DFT results

Crystal & Space group & System & Functional & Result & lab value \\
\hline
C3H3N3S3 & P-1 & at 1 GPa & rVV10 & average volume per atom 12.7 Å³/atom & C3H3N3S3 (P-1) at ambient pressure: volume 13.54 Å³/atom (173 K, diffraction) \\
Se5TeTi2Zr & P3m1 & (0001) biaxial strain, ε = -3% & optPBE-vdW & density of electronic states g(E) within roughly 0.2 eV on either side of the Fermi level 0.337 states/eV per atom; ΔE vs. the undeformed cell 15.98 meV atom⁻¹; average in-plane stress (tensile positive) -3.578 GPa & - \\